Q: What does r2SCAN+D3(BJ) give for monoclinic Hf2SnSSe5 [Cm, #8]?
A: The lattice constant a is 6.529 Å, the lattice constant b is 11.24 Å, the lattice constant c is 6.226 Å, the density is 6.562 g/cm³, the mean distance to the nearest neighbour is 2.617 Å and the β of the conventional cell is 90.42 °.

Task: estimate the r2SCAN+D3(BJ) result for orthorhombic ScHTeSe [Cmc21, #36].
Answer: hole mass (harmonic mean over directions) 0.341 m_e

Q: What does rigid-ion Morse (force field) give for SrCaMg4O6 [C2/m] (+1.5% biaxial strain in the (001) plane)?
A: The energy relative to the unstrained cell is 3.787 meV/atom and the mean in-plane stress, positive in tension is 3.313 GPa.

Q: What does PBEsol give for trigonal TiV3In2B2 [P3m1, #156] (on the lattice of TiV3In2C2)?
A: The theoretical band gap is 0.00 eV.

Task: estimate the PBEsol result for cubic LaCuO3.
Answer: volume 11.1 Å³/atom
When LaCuO3 (P4/mmm) is measured, the volume is 11.59 Å³/atom (diffraction).

Q: What does RPA@PBEsol give for MoIr2 [P6/mmm] (remark: doubtful: it includes the strain energy of another functional's geometry)?
A: The formation energy is -0.11 eV/atom.

Q: What does MS-B86bl give for Nd2AlNO3 [I4mm] (remark: doubtful: the cell isn't fully relaxed)?
A: The largest spin moment on one atom is 2.721 μB.

Task: estimate the HSE06 result for orthorhombic Ta2Co3NiSi4 [C222, #21] (remark: doubtful: the cell isn't fully relaxed).
Answer: density of states within about 0.2 eV of the Fermi level 0.163 states/eV per atom, spin polarisation near the Fermi level 16.06 % and largest spin moment on one atom 1.314 μB

Q: What does PBEsol give for tetragonal CoNi2Cd [P4/mmm, #123]?
A: The formation energy is 0.11 eV/atom.

Task: estimate the r2SCAN+SOC result for monoclinic Y3Sc3C2 [C2/m, #12] (C2/m order with 61% unlike pairs).
Answer: volume 22.7 Å³/atom

Q: What does r²SCAN give for cubic NiMg3 [Pm-3m, #221]?
A: The volume is 17.3 Å³/atom.

Task: estimate the PET-MAD-S 1.6 (machine-learned potential) result for orthorhombic SrAg2SiTe4 [I222, #23].
Answer: lowest optical phonon at the zone centre (negative if imaginary) 32.57 cm⁻¹

Task: estimate the PBEsol result for trigonal HgMn3Se3Te [P3m1, #156] (no spin).
Answer: volume 21.2 Å³/atom

Task: estimate the r2SCAN+D3(BJ) result for monoclinic Cu2V2Se3S3 [Pm, #6] (-0.75% uniaxial strain along [001]).
Answer: volume 17.7 Å³/atom

Q: What does LDA give for CsTiI3 [P63/mmc] (+2% biaxial strain in the (10-10) plane, other dimensions held)?
A: The density of states within about 0.2 eV of the Fermi level is 0.888 states/eV per atom, the spin polarisation near the Fermi level is 84.12 % and the largest spin moment on one atom is 1.207 μB.

Task: estimate the r²SCAN result for β-CuCNS [R3m].
Answer: theoretical smallest direct gap 2.833 eV
As measured, CuCNS (rhombohedral beta-CuCNS, R3m) has a smallest direct gap of 3.84 eV (film, UV-vis absorption).

Task: estimate the mBJ result for triclinic Ag4SiGeS6 [P1, #1] (+2% uniaxial strain along [100]).
Answer: theoretical band gap 1.61 eV

Q: What does HSE06 give for hexagonal ScAuAl [P-62c, #190] (+1.6% biaxial strain in the (10-10) plane, other dimensions held)?
A: The theoretical band gap is 0.00 eV.

Q: What does BEEF-vdW give for orthorhombic Ca2MgRu2 [Immm, #71]?
A: The volume is 22.5 Å³/atom.

Q: What does PET-OMAD-S (machine-learned potential) give for trigonal TaNb3Ni8 [P3m1, #156] (-0.5% biaxial strain in the (10-10) plane)?
A: The volume is 12.5 Å³/atom.

Q: What does r²SCAN give for trigonal MgHg4Zn3Se8 [P3m1, #156]?
A: The volume is 26.5 Å³/atom.

Q: What does HSE06 give for Y2Pt6Al [C2/m]?
A: The density of states within about 0.2 eV of the Fermi level is 0.326 states/eV per atom.

Q: What does AM05 give for SrIrRu [Imma] (remark: doubtful: it includes the strain energy of another functional's geometry)?
A: The formation energy is 0.16 eV/atom.

Task: estimate the revTPSS result for rhombohedral mercuric oxide (HgO) [R3m, #160] (on the lattice of CdO).
Answer: density of states within about 0.2 eV of the Fermi level 0.098 states/eV per atom

Q: What does HSE06 give for CaOF [C2/m] (+2.4% biaxial strain in the (001) plane)?
A: The theoretical smallest direct gap is 6.213 eV, the energy relative to the unstrained cell is 6.377 meV/atom and the mean in-plane stress, positive in tension is 3.137 GPa.

Q: What does LDA give for rhombohedral B13P2 [R-3m, #166]?
A: The density of states within about 0.4 eV of the Fermi level is 0.204 states/eV per atom.

Q: What does SCAN+rVV10 give for tetragonal VRh [P4/mmm, #123]?
A: The volume is 13.2 Å³/atom.
When it is measured, the volume is 13.58 Å³/atom (diffraction).

Task: estimate the r²SCAN result for monoclinic Ba2GeF8 [C2/m, #12] (remark: doubtful).
Answer: hole mass (harmonic mean over directions) 2.846 m_e

Task: estimate the r²SCAN result for orthorhombic Sr2Rh2Pd [Immm, #71].
Answer: formation energy -0.36 eV/atom

Q: What does HSE06 give for cubic tin diselenide (SnSe2) [Pa-3, #205] (remark: doubtful)?
A: The theoretical band gap is 0.26 eV.
When SnSe2 (P-3m1) is measured, the band gap is 1.02 eV.

Task: estimate the r²SCAN result for triclinic Li7Al [P-1, #2].
Answer: density 0.844 g/cm³, mean distance to the nearest neighbour 2.832 Å, lattice constant a 5.105 Å, lattice constant b 5.171 Å, lattice constant c 5.928 Å and mean distance from the Li site to its 12 nearest neighbours 2.982 Å

Q: What does r²SCAN give for Lu4CuIn3 [P4/mmm] (+1.6% biaxial strain in the (001) plane)?
A: The mean in-plane stress, positive in tension is 1.042 GPa.